crystal & symmetry & case & measured & theory & bulk modulus [GPa] \\
\hline
rock-salt RbH & Fm-3m & - & bulk modulus 10 GPa (powder, high-pressure X-ray diffraction) & GGA-PBEsol & 12 \\
MgO (magnesia) & - & at 3 GPa & MgO (periclase, Fm-3m) at ambient pressure: bulk modulus 160 GPa (isothermal) & PET-OMAD-S (machine-learned potential) & 174 \\
BaCd$_3$F$_8$ & Pm$\bar{3}$m & - & - & LDA & 108 \\
LiHgP & F$\bar{4}$3m & - & - & PET-OMAD-S (machine-learned potential) & 60 \\
ordered Ta$_{0.5}$Nb$_{0.5}$Mo & P2/m & - & - & MACE-MPA-0 (machine-learned potential) & 253 \\
Ta$_2$RuAl$_5$ & P4/mmm & - & - & MACE-MPA-0 (machine-learned potential) & 173 \\
C15 Laves phase BaPd2 & Fd-3m & - & - & PET-OMAD-S (machine-learned potential) & 81 \\
rock-salt lead(II) telluride & Fm$\bar{3}$m & - & bulk modulus 40.1 GPa & GGA-PBE & 40 \\
AlAs (aluminium arsenide) & - & +3% uniaxial strain along [001] & unstrained AlAs (F-43m): bulk modulus 78.1 GPa & GGA-PBEsol & 69 \\
ZnSe (zinc(II) selenide) & - & -0.8% uniaxial strain along [001] & unstrained ZnSe (F-43m): bulk modulus 62.4 GPa & GGA-PBEsol & 67 \\
Sr$_2$NCl (strontium nitride chloride) & R$\bar{3}$m & - & - & GGA-PBEsol & 53 \\
NiRuAl2 & P4/mmm & - & - & r²SCAN & 194 \\
NaCl (table salt) & - & - & bulk modulus 26.6 GPa (4.2 K) & GGA-PBE & 24 \\
MgAgSn & F$\bar{4}$3m & - & - & LDA & 72 \\
Ru2CuNi & P3m1 & - & - & GGA-PBEsol & 249 \\
AlN (aluminium nitride) & - & at 15 GPa & AlN (wurtzite, P63mc) at ambient pressure: bulk modulus 211 GPa & PET-OMAD-S (machine-learned potential) & 255 \\